Computed values

crystal, symmetry, system, measured, method, remark, result
monoclinic GePdPt5Si5, "Pm, monoclinic", -, -, r2SCAN, doubtful: it includes the strain energy of another functional's geometry, formation enthalpy -0.5 eV per atom
B2 CoFe, Pm-3m, +2% biaxial strain in the (001) plane, unstrained CoFe (Pm-3m): volume 11.66 Å³/atom (diffraction), PBE, -, V/N 12 Å3/atom
orthorhombic CdO10Sn4Zn, "Amm2, orthorhombic", "(010)-plane biaxial strain: +2%, cell clamped out of plane", -, r2SCAN, -, ⟨d_NN⟩ 2.053 Å; shortest center-to-vertex distance in the Cd coordination polyhedron 2.183 Å; longest Cd bond length in the first coordination shell 2.506 Å
rhombohedral YCrO3 (yttrium chromite), "R-3c, rhombohedral", -, "YCrO3 (Pnma): ordered moment 2.45 μB (for Cr, at 12 K, by neutron diffraction, on a powder)", PBE, -, maximum local spin moment 2.250 μB
monoclinic Hf2SnTe8Zr, "P2/m, monoclinic", -, -, LDA, doubtful: it includes the strain energy of another functional's geometry, formation enthalpy -0.6 eV per atom
C54 TiSi2, Fddd, at 3 GPa, TiSi2 (Fddd) at ambient pressure: volume 14.14 Å³/atom (diffraction), r2SCAN, -, V/N 14 Å3/atom
rhombohedral Mo4Ti, "R-3m, rhombohedral", pressurized to 2 GPa, -, PBEsol, -, N(E) within ~0.2 eV of E_F 0.896 states/eV per atom
alpha-Zr, P63/mmc, -, -, PBEsol, -, N(E) within ~0.2 eV of E_F 1.021 states/eV per atom; average Fermi velocity 3.343 10⁵ m/s